DFT results

At the r2SCAN level, VBiO4 (space group C2) shows an elastic shear modulus of 21 GPa and a modulus of elasticity in tension of 48 GPa.
At the r2SCAN+rVV10 level, Sn3Se5 (space group Pnma) shows an average volume per atom of 27.8 Å^3/atom.
At the r2SCAN+rVV10 level, InSb-I shows an average volume per atom of 34.7 Å^3/atom. In the lab, it shows a volume of 34.12 Å³/atom (diffraction).
According to r2SCAN+rVV10, WRh2O7 (space group Pmm2) (remark: the magnetic order is undecided) has a maximum magnetic moment on an individual atom of 0.31 Bohr magnetons, a μ_0M_s of 0.00 T, an unsigned degree of spin polarisation at E_F of 0.00 % and an energetic preference for ferromagnetism over the lowest-lying alternative ordering of -3 meV per magnetic atom.
At the r2SCAN level, HfTi2N4 (space group C2/c) shows an average volume per atom of 11.5 Å^3/atom.
According to r2SCAN+U, a (121)-oriented surface of MoFeF6 (space group Imma) has a surface formation energy of 0.54 J m⁻².
According to r2SCAN, Y2MoFe3 (space group R-3m) has a magnetization M of 0.00 μB per atom.
At the r2SCAN+rVV10 level, BiMo2O7(O3) (space group P21/m) (remark: the magnetic order is undecided) shows a maximum magnetic moment on an individual atom of 0.30 Bohr magnetons, a μ_0M_s of 0.06 T and an energetic preference for ferromagnetism over the lowest-lying alternative ordering of 0.0 meV per magnetic atom.
At the r2SCAN+rVV10 level, ZrMgSe3 (space group C2/m) shows a computed minimum vertical gap between the valence and conduction bands of 1.40 eV.
According to r2SCAN+rVV10, Ga3P4 (space group P3) has a ΔE_f of -0.39 eV per atom.
According to r2SCAN+U, OsCrO4 (space group I4_1md) has a ΔE_f of -1.72 eV per atom.
At the r2SCAN+rVV10 level, Bi3O2SeSCl (space group I4mm) shows a ΔE_f of -1.04 eV per atom.
At the r2SCAN+U level, MnO2 (space group Pbcn) shows a magnetization M of 0.00 μB per atom.
At the r2SCAN+U level, CrLiO2 (space group C2/c) shows a maximum magnetic moment on an individual atom of 2.37 Bohr magnetons, a μ_0M_s of 0.00 T and an energetic preference for ferromagnetism over the lowest-lying alternative ordering of -52 meV per magnetic atom. As measured, CrLiO2 (R-3m) has an ordered moment of 2.68 μB (for Cr, give or take 0.13).
According to r2SCAN, TlRuO4 (space group P21/c) has a maximum magnetic moment on an individual atom of 1.36 Bohr magnetons, a μ_0M_s of 0.00 T and an energetic preference for ferromagnetism over the lowest-lying alternative ordering of -126 meV per magnetic atom.
At the r2SCAN+rVV10 level, Ti4CO2 (space group C2/c) shows a magnetization M of 0.00 μB per atom.
According to r2SCAN, CuRuO3 (space group P-1) has a magnetization M of 0.01 μB per atom.
According to r2SCAN, ZrGdO4 (space group P-1) (remark: the magnetic order is undecided) has a maximum magnetic moment on an individual atom of 6.82 Bohr magnetons, a μ_0M_s of 0.00 T and an energetic preference for ferromagnetism over the lowest-lying alternative ordering of -2 meV per magnetic atom.
At the HSE06 level, CuLi2O2 (space group C2/m) (remark: the magnetic order is undecided) shows a maximum magnetic moment on an individual atom of 0.71 Bohr magnetons and a μ_0M_s of 0.00 T. When CuLi2O2 (Immm) is measured, the ordered moment is 0.96 μB (for Cu, with the whole moment ascribed to copper, at 1.5 K, by neutron diffraction, on a powder) and the saturation moment per atom is 0.198 μB (single crystal, in a saturating field, 1.45 K, pulsed-field magnetization to 60 T).
At the r2SCAN level, CuO (space group P4/mbm) shows an average volume per atom of 10.2 Å^3/atom. Experiment gives CuO (C2/c) a volume of 9.85 Å³/atom (diffraction).
At the linear response in r2SCAN level, RhGe4 (space group P3_121) shows a λ_ep (r2SCAN) of 0.59.
According to r2SCAN, TiZr3N4 (space group R-3m) has an elastic shear modulus of 164 GPa and a modulus of elasticity in tension of 408 GPa.
According to r2SCAN, HfGaN (space group R-3m) has an average volume per atom of 15.6 Å^3/atom.
According to r2SCAN+rVV10, TiScSbO6 (space group P2_1) has a magnetization M of 0.00 μB per atom.